Calculated properties

CaZn$_2$P$_2$ (space group P$\bar{3}$m1) by PBEsol (remark: doubtful) → lattice thermal conductivity along the c axis at 300 K 4.878 W/(m K) [experiment: thermal conductivity 3.3 W/(m K) (295 K, experimental lattice thermal conductivity)]
MgZn$_3$Se$_4$ (space group P3m1) by r2SCAN (remark: doubtful) → lattice thermal conductivity along the c axis at 300 K 10.56 W/(m K)
MoWTe$_4$ (space group P$\bar{6}$m2), 1/1 superlattice by rVV10 (remark: doubtful) → lattice thermal conductivity along the c axis at 300 K 1.645 W/(m K)
In3AlSb4 (space group P3m1) by r2SCAN (remark: doubtful) → lattice thermal conductivity along the c axis at 300 K 8.535 W/(m K)
CdZn$_3$O$_4$ (space group R3m) by r2SCAN (remark: doubtful) → lattice thermal conductivity along the c axis at 300 K 6.649 W/(m K)
CdAl$_4$As$_4$Se (space group R3m) by PBEsol (remark: doubtful) → lattice thermal conductivity along the c axis at 300 K 4.306 W/(m K)
Al4P3Sb (space group R3m) by PBEsol (remark: doubtful) → lattice thermal conductivity along the c axis at 300 K 9.467 W/(m K)
NaZnAsO4 (space group I-4) by r2SCAN (remark: doubtful: two programs disagree under PBEsol) → lattice thermal conductivity along the c axis at 300 K 2.510 W/(m K)